DFT results

At the r2SCAN+rVV10 level, K2ZnBr4 (potassium tetrabromozincate) (space group P2_1) shows a formation energy per atom of -1.60 eV per atom.

According to DFT (r2SCAN), orthorhombic CoMnGe has a bulk modulus B0 of 152 GPa.

At the r2SCAN+U level, RuCoNa2O4 (space group P2/m) shows a formation energy per atom of -1.53 eV per atom.

According to DFT-PBEsol, LaAcAg2As4 (space group Cm) has a mean atomic volume of 22.6 Å3/atom.

At the DFT (r2SCAN) level, VRuO4 (space group Cc) shows a formation energy per atom of -1.91 eV per atom.

Experimentally, Eu2Si (Pnma) has a volume of 30.87 Å³/atom (diffraction). According to DFT (r2SCAN), Eu2Si (space group Pnma) has a mean atomic volume of 29.2 Å3/atom.

At the DFT (r2SCAN) level, TlPt3Cs (space group Pmmn) shows a density of 11.45 g/cm³, an E_coh of 4.09 eV per atom and a DOS at EF of 0.57 per eV per atom.

At the DFT (r2SCAN) level, IrLuLa2 (space group Pnma) (spin polarization neglected) shows a mean atomic volume of 29.6 Å3/atom.

According to r2SCAN+rVV10, CsPdF5 (space group P21) has a density of 4.73 g/cm³, an energy relative to competing phases of -26 meV/atom and an E_coh of 3.44 eV per atom.

At the r2SCAN+rVV10 level, PdBaS6 (space group P4_2/m) shows a magnetic moment of 0.00 Bohr magnetons per atom.

According to a learned potential, which relaxed it where DFT didn't, NiFe12N4 (space group Im-3) has a MLIP-optimized volume of 10.55 Å3/atom, an energy of formation from structural optimisation using only a machine-learning force field of 0.036 eV per atom and an energy above hull (E_hull) from relaxation with only a machine learning interatomic potential of 74 meV/atom.

According to DFT (r2SCAN), CaAlSiN3 (CASN) (space group P2_1) has a G-modulus of 101 GPa and a tensile modulus of 256 GPa.

According to DFT-PBE, Na2GeTeO6 (space group R3) has a formation energy per atom of -1.50 eV per atom.

At the DFT-PBE level, Lu2SiO4S (space group P4/nmm) shows a formation energy per atom of -2.88 eV per atom.

Experiment gives TiF2 (Fm-3m) a volume of 11.42 Å³/atom (diffraction). At the r2SCAN+U level, TiF2 (titanium difluoride) (space group P4_2/mnm) shows a mean atomic volume of 13.4 Å3/atom.

At the DFT (r2SCAN) level, SbBO3 (space group P2_1/c) shows a formation energy per atom of -1.95 eV per atom.